With PBE, we obtain for Co2MoTi3(110) surface in Fmm2, No. 42 (slab thickness = 6.4 Å) a work function of 4.18 eV. With PBE, we obtain for Sb_In in fcc indium metal (substitution level 1/27) a density of states within about 0.4 eV of the Fermi level of 0.456 states/eV per atom. Calculations on Bi2STe2 in R3m, No. 160 with HSE06@PBE yield a calculated band gap of 0.96 eV. When Bi2STe2 (R-3m) is measured, the band gap is 0.22 eV (polycrystal, from the Seebeck coefficient against temperature). Calculations on the (100) surface of In2GaN3 in Cmc21 (10.4 Å film) with PBEsol yield an electron affinity of 4.77 eV. With AM05, we obtain for a thin film exposing the (001) face of titanium monosilicide (TiSi) (approximately 10 Å thick, with Pt on the outermost Si sites) a work function of 3.95 eV. With PBE, we obtain for NbO4Ti in I-4m2, No. 119 a density of states within about 0.2 eV of the Fermi level of 0.582 states/eV per atom, a spin polarisation near the Fermi level of 72.09 % and a largest spin moment on one atom of 0.356 μB. With PBEsol, we obtain for elemental selenium (Se) in P3121, No. 152 a lattice constant a of 4.029 Å and a lattice constant c of 5.131 Å. In the lab, Se (P3121) shows a = 4.364, c = 4.959 Å (metallic, hexagonal A8, 298 K). Calculations on a nanosheet of CdI2-type nickel(IV) oxide (2 ML) with r²SCAN+rVV10 yield an ionization energy of 8.53 eV. Calculations on P substituting for S (site 1 of 3) in Mo2S3Se in P3m1 (8.33% P) with vdW-DF2 yield a calculated gap between filled and empty levels of 0.000 eV. With PET-MAD-S 1.6 (machine-learned potential), we obtain for HfSi4Ti in F222, No. 22 a lowest optical phonon at the zone centre (negative if imaginary) of 153.7 cm⁻¹. Calculations on O11TaVW2 in R3m, No. 160 with r²SCAN+rVV10 yield a mean electron mass of 0.89 m_e. Calculations on CdSm(110) surface in Pm-3m, No. 221 (slab thickness = 5.5 Å) with PBEsol yield a density of states within about 0.2 eV of the Fermi level of 3.047 states/eV per atom, a spin polarisation near the Fermi level of 72.88 % and a largest spin moment on one atom of 6.157 μB. Calculations on cadmium monoantimonide (CdSb) in Pbca, No. 61 with TPSS (remark: doubtful: it includes the strain energy of another functional's geometry) yield an energy of formation of 0.00 eV/atom. Experimentally, CdSb (Pbca) has a formation enthalpy of -14.4 kJ/mol (298 K). Calculations on Nb5Sb4(001) surface in I4/m, No. 87 (slab thickness = 3.6 Å) with PBEsol yield a work function of 4.29 eV. Calculations on AgAlCu(11-20) surface in P3m1, No. 156 (slab thickness = 5.6 Å) with revPBE+D3(BJ) yield a density of states within about 0.2 eV of the Fermi level of 0.382 states/eV per atom. With GFN1-xTB (tight binding), we obtain for Ge7C in P-43m a density of states within about 0.4 eV of the Fermi level of 0.134 states/eV per atom, a shear modulus (Hill average) of 36.21 GPa, a Young's modulus (Hill average) of 94.96 GPa, a highest zone-centre vibration of the computed cell of 310.6 cm⁻¹, an energy of mixing from C and Ge in the Fd-3m structure of 428.7 meV/atom and a Poisson's ratio (Hill average) of 0.311. Calculations on the (010) surface of TiSiO4 in Cmmm (9.4 Å film) with HSE03 yield an electron affinity of 6.41 eV. With LDA, we obtain for MoAs in P63/mmc a density of states within about 0.4 eV of the Fermi level of 0.505 states/eV per atom. With PBE, we obtain for CdInScSe4 in P222, No. 16 a mean electron mass of 0.27 m_e. With r2SCAN, we obtain for CMoNbSi in P3m1, No. 156 a lattice constant a of 3.001 Å and a lattice constant c of 6.774 Å. Calculations on D1a Ni4W(001) surface (slab thickness = 7.1 Å) with PBEsol (remark: doubtful: it includes the strain energy of another functional's geometry) yield a surface energy of 3.10 J/m2. Calculations on a (110) slab of aluminium antimonide (AlSb) in F-43m, No. 216 (slab thickness = 13.1 Å) with PBEsol yield an ionization energy of 4.85 eV. In the lab, it shows an ionisation energy of 5.22 eV ((110) face). Calculations on WZrS2Te2 in P-6m2 with rVV10 yield a lattice constant a of 3.597 Å and a lattice constant c of 13.13 Å. With optB88-vdW, we obtain for AgIn(100) surface in C2/m, No. 12 (slab thickness = 11.9 Å) a calculated band gap of 0.00 eV. Calculations on In3NP2(11-20) surface in P3m1, No. 156 (slab thickness = 7.9 Å) with LDA yield an electron affinity of 4.72 eV. Calculations on CdPbSSe in R3m, No. 160 with PBE yield a mean electron mass of 0.28 m_e. Calculations on Al2Ga2InSb5(11-20) surface in R3m, No. 160 (slab thickness = 4.4 Å) with PBEsol yield an ionization energy of 4.96 eV. Calculations on P_C in C2N3Zr5 in R-3m, No. 166 (25% P doping) with PBE yield a lattice constant a of 3.307 Å, a lattice constant c of 41.15 Å, a mean distance from the doped site to its 6 nearest neighbours of 2.624 Å and a change in volume per atom of 3.869 %. Calculations on AlCu(110) surface in P4/mmm, No. 123 (slab thickness = 14.0 Å) with PBEsol yield a surface energy of 1.21 J/m2. Calculations on Bi_Ge in tungsten digermanide (WGe2) in I4/mmm, No. 139 (substitution level 1/18) with revTPSS (remark: doubtful: the average over energy may be far from the value at the Fermi level itself, and can even change the other way) yield a density of states within about 0.4 eV of the Fermi level of 0.278 states/eV per atom. Calculations on the (001) surface of rock-salt SnAs in Fm-3m (8.6 Å film) with RPBE+D3 yield a work function of 4.12 eV. Calculations on ScSi4Sr(100) surface in I-4m2, No. 119 (slab thickness = 8.4 Å) with LDA (remark: doubtful: it includes the strain energy of another functional's geometry) yield a surface energy of 0.86 J/m2.